hexagonal KTaSe2 in P6_3/mmc, no. 194 / PBEsol / lowest optical phonon at the zone centre (negative if imaginary): 34.35 cm⁻¹
orthorhombic Ag3PSe4 in Pmn2_1, no. 31, under biaxial strain of +0.8% in the (100) plane / r²SCAN / longest distance from Ag to its first shell of neighbours: 3.210 Å / strain normal to the (100) plane: -0.757 %
cubic CrFe3 in Pm-3m, no. 221 / MACE-MPA-0 (machine-learned potential) / longitudinal speed of sound in a polycrystal: 4.698 km/s / transverse speed of sound in a polycrystal: 2.715 km/s / elastic Debye temperature: 405.5 K
orthorhombic Fe2Ni2OsIr7 in Cmm2, no. 35 / PBEsol / density: 18.72 g/cm³ / mean distance to the nearest neighbour: 2.545 Å / lattice constant a: 5.315 Å / lattice constant b: 15.69 Å / lattice constant c: 7.511 Å / mean distance from the Os site to its 12 nearest neighbours: 2.659 Å
scheelite-type barium molybdate(VI), under biaxial strain of +1.5% in the (001) plane / PBEsol / volume: 16.6 Å³ per atom [lab value: unstrained BaMoO4 (I41/a): volume = 16.67 Å³/atom (298 K, diffraction)]
triclinic cupric tungstate / HSE06+BSE / binding energy of the lowest direct exciton: 2.339 eV
cubic MnCo2 in Fd-3m, no. 227, same cell size and shape as TiCo2 / PBEsol / net moment: 2.22 μB per atom
rhombohedral Rh3Cu2 in R-3m, no. 166 / optPBE-vdW / energy of formation: 0.03 eV per atom
Ca2TiO4 in I4/mmm / PBEsol / median energy of the optical transitions: 6.668 eV
tetragonal BeCd4Te5 in I-4, no. 82 / v2-sregTM / mean electron mass: 0.12 electron masses
YbFe2Ge2 in I4/mmm, spins ferromagnetic / BLYP (remark: 4f moments left out) / net moment: 0.67 μB per atom
hexagonal FeCoPt in P6_3/mmc, no. 194 / LDA / density of states within about 0.2 eV of the Fermi level: 0.574 states/eV per atom / spin polarisation near the Fermi level: -47.26 % / largest spin moment on one atom: 2.669 μB
trigonal CsMoSeO6 in P312, no. 149 / SOGGA / volume: 16.8 Å³ per atom
L12 Cu3Al / PBEsol / elastic constant C44: 96.22 GPa / Poisson's ratio (Hill average): 0.342 / longitudinal speed of sound in a polycrystal: 5.422 km/s / transverse speed of sound in a polycrystal: 2.659 km/s / elastic Debye temperature: 388.2 K
monoclinic Na2LiCa6N3Se3 in C2/m, no. 12, (100) in-plane biaxial strain of +3%, no out-of-plane cell relaxation / r²SCAN / energy relative to the unstrained cell: 15.90 meV/atom / mean in-plane stress, positive in tension: 4.085 GPa
cubic Cs2PbHgCl6 in Fm-3m, no. 225, uniaxial strain ∥ [111]: -3.6% / LDA / hole mass (harmonic mean over directions): 0.472 m_e
hexagonal Na2O (sodium monoxide) in P6_3mc, no. 186 / RPA@r2SCAN / energy relative to the R-3m structure: 10.38 meV/atom
orthorhombic ScMnPb in Pnma, no. 62 / PET-OMat-S (machine-learned potential) / energy of formation: -0.07 eV per atom
monoclinic Hf2SnSSe5 in Cm, no. 8 / M06-HF / calculated smallest direct gap: 5.482 eV
tetragonal Y2MnAl4Ge2 in I4/mmm, no. 139 / SevenNet-0 (machine-learned potential) / shear modulus (Hill average): 27.05 GPa / Young's modulus (Hill average): 73.86 GPa / elastic constant C11: 131.4 GPa / elastic constant C12: 77.00 GPa / elastic constant C13: 69.00 GPa / elastic constant C33: 128.3 GPa
In4Al2Sb3As3 in P-4m2, +2.4% biaxial strain in the (001) plane / optB88-vdW / calculated band gap: 0.00 eV
Fe7Co in Fm-3m / r²SCAN / spin polarisation near the Fermi level: -71.41 % / largest spin moment on one atom: 2.907 μB
monoclinic AuCl3 (auric chloride) in P2_1/c, no. 14, under biaxial strain of -1% in the (001) plane / mTASK / calculated band gap: 2.09 eV
Sc4AlSiNO8 in P21/c / PBEsol / volume: 11.4 Å³ per atom
tetragonal LiLa2CuO2S2 in P-4m2, no. 115 / r²SCAN (remark: doubtful) / mean electron mass: 0.65 electron masses
orthorhombic La3Ni2Sn7 in Cmmm, no. 65, uniaxial strain ∥ [010]: -1.6% / r²SCAN / density of states within about 0.4 eV of the Fermi level: 0.398 states/eV per atom / uniaxial stress, positive in tension: -1.932 GPa
tetragonal V3PdCu in I4mm, no. 107, under biaxial strain of +3% in the (001) plane / PBEsol / volume: 13.3 Å³ per atom
ZrTi3O8 in Pm, +2.4% uniaxial strain along [010] / r²SCAN / longest distance from Ti to its first shell of neighbours: 2.063 Å / mean transverse strain: -0.285 %
C11H15CuCl2N2O2 in P1, at 1 GPa / PET-MAD-S 1.6+D3(BJ) (machine-learned potential) / volume: 9.1 Å³ per atom
Pd5Ag2Se in I4mm / MS-B86bl / volume: 16.0 Å³ per atom
trigonal ZrSnPtS6 in P3m1, no. 156, under biaxial strain of -0.5% in the (0001) plane / HSE06+D3 / volume: 21.5 Å³ per atom
tetragonal Li5PTe in P4/mmm, no. 123 / PBEsol / static permittivity: 22.1